FeC3O3S (P-1): theory against experiment

Volume: calculated: DFT-r2SCAN 17.59 Å³/atom; r2SCAN+rVV10 15.92 Å³/atom | measured: 17.12 Å³/atom (180 K, diffraction)